Simulation summary

When ordered ZnS₀.₅Te₀.₅ [R3m] is calculated with DFT (PBEsol), the cell volume per atom is 23.5 Å^3/atom.

We ran optB88-vdW on Sc₃CoC₄ [Immm] and found that its average DOS within approximately ±0.2 eV of the Fermi level is 0.374 states/eV per atom.

We ran rev-vdW-DF2 on Si2CGe [P3m1] and found that its cell volume per atom is 15.9 Å^3/atom.

We ran EAM (force field) on CoAgCu [P3m1] and found that its cell volume per atom is 13.7 Å^3/atom.

When ordered MoSe₀.₇₅Te₁.₂₅ [Pm] is calculated with GW (G₀W₀@PBE), the theoretical direct band gap is 1.040 eV.

We ran PET-OMat-S (machine-learned potential) on TaVCN [P4/mmm] and found that its bulk modulus K is 283 GPa.

When Hf₄VC₅ [R-3m] is calculated with PET-OMAD-S (machine-learned potential), the lowest q = 0 optical phonon frequency ν_opt (minus sign if imaginary) is 83.87 cm⁻¹.

We ran PET-OMat-S (machine-learned potential) on CdSnSTe [P4/mmm] and found that its G_Hill is 23.10 GPa, its modulus of elasticity (Hill average) is 59.70 GPa, its C11 is 68.94 GPa, its C12 is 43.26 GPa, its C13 is 21.32 GPa and its C33 is 124.8 GPa.

When CaF2 [Pmc21] is calculated with PBE+D3(BJ), the ΔE relative to Pnma is 184.9 meV/atom.

When LaCrGe₃ [P6₃/mmc] (uniaxially strained by +1.5% along [11-20]) is calculated with vdW-DF-cx, the magnetic moment per atom is 0.27 μB/atom. As measured, unstrained LaCrGe3 (hexagonal, P63/mmc) has a saturation moment per atom of 0.25 μB.

When ordered GaP₀.₅As₀.₅ [P3m1] is calculated with DFT (LDA), the hole eff. mass (directional harmonic avg.) is 0.178 m₀.

We ran SCAN on ordered Ge₀.₅Sn₂.₅N₄ [F-43m] (uniaxially strained by -1.5% along [001]) and found that its cell volume per atom is 12.6 Å^3/atom.

When a 2D sheet of niobium(IV) selenide is calculated with DFT (PBEsol) (remark: without LO-TO splitting), the highest optical phonon frequency at Γ is 295 cm⁻¹.

When InAlO₃ [R3c] is calculated with DFT (PBE), the C33 is 239.5 GPa and the C44 is 84.01 GPa.

When ordered TiSi₀.₅Ge₁.₅ [C2] (uniaxially strained by +1% along [001]) is calculated with WC, the average DOS within approximately ±0.2 eV of the Fermi level is 0.373 states/eV per atom.

When ordered Hf₀.₅Ti₀.₅VSe₄ [Cmm2] is calculated with DFT (PBE), the magnetic moment per atom is 0.18 μB/atom.

We ran DFT (PBEsol) on Li₄CdGeO₄ [C2/m] and found that its density is 4.293 g/cm^3, its mean nearest-neighbor separation is 1.920 Å, its lattice parameter along the a axis is 12.68 Å, its lattice parameter b is 2.932 Å, its cell length c is 5.927 Å and its interaxial angle β in the conventional cell is 103.7 °.

We ran DFT (PBE) on ordered In₀.₅Ga₀.₅N [P-4m2] (-3% (001) biaxial strain) and found that its strain energy per atom is 15.32 meV/atom and its mean in-plane stress (negative in compression) is -6.100 GPa.

We ran PBE+D3(BJ) on bulk Janus 2H-MoSSe and found that its ΔE relative to the P-6m2 ordered structure (35% unlike pairs) is -5.667 meV/atom.

We ran MACE-MPA-0 (machine-learned potential) on Ru₄CoPtNi₂ [P4/mmm] and found that its bulk modulus K is 277 GPa.

We ran DFT (PBE) on titanium monosilicide [Cmmm] (+3% (001) biaxial strain) and found that its lowest q = 0 optical phonon frequency ν_opt (minus sign if imaginary) is 118.2 cm⁻¹.

We ran optB88-vdW on HfPtSe₃Te [P3m1] (-1% (0001) biaxial strain) and found that its cell volume per atom is 25.6 Å^3/atom.

We ran revPBE on GeTiO₄ [Cmmm] and found that its E_f is -2.22 eV atom⁻¹.

When Ru₃Pt [Pmm2] is calculated with DFT (PBEsol), the E_f is 0.04 eV atom⁻¹.